Simulation summary

BaPbSn2O6 (Amm2) was studied in PBEsol, where its cell volume per atom equals 13.9 Å^3/atom.
LiZnN (P4/nmm) was studied in LDA, where its theoretical E_gap equals 0.91 eV. Measurements on LiZnN (F-43m) find a band gap of 1.91 eV (at an unstated temperature).
Sn3Si5 (R3m) was studied in r²SCAN, where its theoretical minimum direct band gap equals 0.205 eV.
Within rev-vdW-DF2, GeTiO3 (R-3) (under biaxial strain of -1% in the (0001) plane) is found to have an average electron effective mass of 1.50 m₀.
K2CuPCl6 (Fm-3m) was studied in rev-vdW-DF2, where its v_L (polycrystal) equals 4.703 km s⁻¹, its transverse acoustic velocity v_T in polycrystalline form equals 2.442 km s⁻¹ and its Debye temperature derived from elastic moduli equals 283.5 K.
LaYV2O6 (P4/mmm) was studied in HSE03 (remark: not the ground state; doubtful), where its maximum spin magnetic moment on a single atom equals 1.394 μ_B.
Within r2SCAN+rVV10, BN (P-6m2) (remark: doubtful: the k-points may have missed a band edge, or a crossing of bands) is found to have an average electron effective mass of 0.77 m₀.
α-GeSe (Pnma) (ε = +1.5% along [001], all other strain components zero) was studied in r2SCAN+rVV10, where its theoretical E_gap equals 1.08 eV. In the lab, unstrained GeSe (orthorhombic distorted rocksalt, Pnma) shows a band gap of 1.1 eV.